DFT results

Formula & Space group & System & Functional & Remark & Result & observed \\
\hline
hafnium nickel stannide half-Heusler & - & - & GGA-PBEsol & - & volume 18 Å^3/atom & volume = 18.77 Å³/atom (diffraction) \\
AlScYN₃ & P3m1 & - & PET-MAD-S 1.6 (machine-learned potential) & - & softest optical mode frequency at q = 0 (negative if unstable) 151.7 1/cm; Tr(κ_L)/3 at 300 K 5.929 W/mK; basal-plane (⊥ c) lattice thermal conductivity at T = 300 K 5.643 W/mK; c-axis phonon thermal conductivity κ_ph at T = 300 K 6.501 W/mK; κ_l,avg (300 K, no isotope scattering) 5.930 W/mK & - \\
AlMoWTa & F-43m & - & GGA-PBEsol & without LO-TO splitting & highest-frequency Γ mode without LO–TO splitting 320 1/cm & - \\
cubic gallium(III) antimonide & - & +2.25% axial strain in the [111] direction & GGA-PBEsol & - & bulk modulus B_0 49 GPa & unstrained GaSb (F-43m): bulk modulus = 56.5 GPa \\